Within PBEsol, Ag<sub>3</sub>Cu<sub>3</sub>Sn<sub>2</sub> (No. 25) is found to have a lattice constant a of 4.476 Å, a lattice constant b of 5.794 Å, a lattice parameter c of 4.978 Å, a density of 9.668 g/cc and an average nearest-neighbor distance of 2.749 Å.

A two-dimensional crystal of BiSbSTe<sub>2</sub> (+0.5% in-plane biaxial strain) was studied in TPSS, where its EA equals 4.52 eV.

BaFe<sub>2</sub>S<sub>3</sub> (No. 63) was studied in PET-OMat-S (machine-learned potential), where its ΔE<sub>f</sub> equals -1.00 eV/atom.

Ge<sub>2</sub>BiSbTe<sub>5</sub> (No. 1) (P1 atomic arrangement with 67% mixed pairs) was studied in rVV10 (remark: doubtful: the gap is so narrow that the bands may be crossed or inverted), where its theoretical E<sub>gap</sub> equals 0.14 eV.

Within r2SCAN, TaNbMo2Al12 (Pmmm) (-1.5% biaxial strain in the (001) plane) is found to have a longest Mo–neighbour distance in the first coordination sphere of 2.855 Å and a strain perpendicular to the (001) plane of 0.668 %.

GeS (No. 160) was studied in PBEsol, where its Voigt–Reuss–Hill shear modulus equals 39.26 GPa, its E<sub>Hill</sub> equals 94.64 GPa, its second-order elastic constant C<sub>11</sub> equals 129.3 GPa, its second-order elastic constant C<sub>12</sub> equals 28.46 GPa and its second-order elastic constant C<sub>13</sub> equals 33.44 GPa.

Within HSE06@PBE, a two-dimensional crystal of ZrMo<sub>2</sub>O<sub>8</sub> (+2% in-plane biaxial strain) is found to have an ionization potential of 9.90 eV.

Within HSE06, InAl<sub>3</sub>P<sub>2</sub>As<sub>2</sub> (No. 156) is found to have a theoretical direct band gap of 1.734 eV.

Within PBEsol, Zr<sub>2</sub>Ir<sub>3</sub>Pt<sub>3</sub>B<sub>2</sub> (No. 99) (remark: doubtful: it includes the strain energy of another functional's geometry) is found to have a ΔE<sub>f</sub> of -0.62 eV/atom.

Experiment gives VPt3 (Pm-3m) a volume of 14.59 Å³/atom (diffraction). Within MACE-MPA-0 (machine-learned potential), VPt<sub>3</sub> (No. 221) is found to have a mean atomic volume of 15.1 Å³/atom.

In the lab, unstrained NbB2 (AlB2 type, P6/mmm) shows a = 3.086, c = 3.306 Å (X-ray diffraction). In the lab, unstrained NbB2 (hexagonal, P6/mmm) shows a density of 6.8 g/cm³ (298 K). AlB2-type NbB<sub>2</sub> ([1-100] axis strained uniaxially by +1.5%) was studied in r2SCAN, where its lattice constant a equals 3.136 Å, its lattice parameter c equals 3.303 Å, its density equals 6.815 g/cc, its average nearest-neighbor distance equals 2.010 Å, its shortest B–neighbor distance in the first coordination shell equals 1.795 Å and its longest B–neighbour distance in the first coordination sphere equals 1.821 Å.

Within HSE06@PBE, Mg<sub>3</sub>S<sub>2</sub>Se (No. 164) ((11-20) plane strained biaxially by -1%) is found to have a theoretical direct band gap of 4.185 eV.

In<sub>3</sub>AlN<sub>4</sub> (No. 7) ((001) plane strained biaxially by +2%) was studied in PBEsol, where its energy difference ΔE with respect to the unstrained lattice equals 8.706 meV per atom and its mean in-plane normal stress in the tension-positive convention equals 5.144 GPa.

Measurements on unstrained YNbO4 (C2/c) find a volume of 12.36 Å³/atom (diffraction). Within MACE-MPA-0 (machine-learned potential), YNbO<sub>4</sub> (No. 119) ([110] axis strained uniaxially by +1%) is found to have a mean atomic volume of 15.4 Å³/atom.

Within CHGNet 0.3.0 (machine-learned potential), CSi<sub>2</sub> (No. 156) is found to have a mean atomic volume of 12.6 Å³/atom.

In the lab, unstrained SiO2 (quartz, P3121) shows a static permittivity of 4.58. Within PBEsol, alpha-quartz SiO<sub>2</sub> (+2.4% biaxial strain in (0001), no Poisson relaxation) is found to have a static k value of 4.5.

Within PBE0, In<sub>2</sub>AlPAs<sub>2</sub> (No. 119) is found to have a theoretical direct band gap of 1.743 eV.

SnGeSi<sub>8</sub>C<sub>10</sub> (No. 6) (sheared by +5.4% between the [001] and [010] axes) was studied in PBEsol, where its CBM effective mass equals 0.32 mₑ.

Ti<sub>4</sub>CN<sub>3</sub> (No. 65) ([001] axis strained uniaxially by -0.8%) was studied in PBE, where its lattice constant a equals 6.053 Å, its lattice constant b equals 8.558 Å, its lattice parameter c equals 2.993 Å, its density equals 5.259 g/cc, its average nearest-neighbor distance equals 2.122 Å and its shortest C–neighbor distance in the first coordination shell equals 2.115 Å.

Within PBE+D3(BJ), AlPS2Te2 (C2) (+1.5% biaxial strain in the (001) plane) (remark: without LO-TO splitting) is found to have an ω<sub>max</sub>(Γ) of 512 cm-1.

Within LDA, TaSSe (No. 187) is found to have a mean atomic volume of 19.6 Å³/atom.

Within PBE, Pr<sub>2</sub>Cr<sub>12</sub>Ni<sub>9</sub>C<sub>6</sub> (No. 225) is found to have a lattice constant a of 10.80 Å.

Within RPBE, BaSrHf2O6 (P4/mmm) (remark: doubtful: it includes the strain energy of another functional's geometry) is found to have a ΔE<sub>f</sub> of -3.17 eV/atom.

Within HSE06, In<sub>2</sub>AlN<sub>3</sub> (No. 36) ((100) plane strained biaxially by -2.4%) is found to have a theoretical E<sub>gap</sub> of 2.04 eV.

Within EAM (force field), Fe<sub>2</sub>CoNi (No. 10) ([010] axis strained uniaxially by +2%) is found to have a mean atomic volume of 11.5 Å³/atom.

Within PBE, Sn<sub>2</sub>GeSe<sub>3</sub> (No. 164) is found to have a mean atomic volume of 26.1 Å³/atom.

V<sub>2</sub>AlC MAX phase (external pressure of 3 GPa) was studied in PET-OMAD-S (machine-learned potential), where its mean atomic volume equals 11.5 Å³/atom.

Experiment gives unstrained K2PdCl4 (P4/mmm) an optical gap of 1.83 eV (single crystal, 8 K, optical absorption). K<sub>2</sub>PdCl<sub>4</sub> (No. 123) ((001) plane strained biaxially by +0.75%) was studied in rev-vdW-DF2, where its theoretical direct band gap equals 1.261 eV.

Within PBE, Cd<sub>6</sub>TeS<sub>3</sub>Se<sub>2</sub> (No. 8) ((001) plane strained biaxially by +0.5%) is found to have a mean atomic volume of 28.9 Å³/atom.

Sn2SbAuS5 (P3m1) was studied in PET-OMAD-S (machine-learned potential), where its lowest zone-center optical phonon frequency (negative if imaginary) equals 18.28 cm-1.

Measurements on AuZn (Pm-3m) find a volume of 15.58 Å³/atom (diffraction). B2 AuZn (Pm-3m) was studied in r2SCAN, where its mean atomic volume equals 15.7 Å³/atom.

Within PBEsol, ZnTe (No. 180) is found to have a lowest zone-center optical phonon frequency (negative if imaginary) of 45.83 cm-1.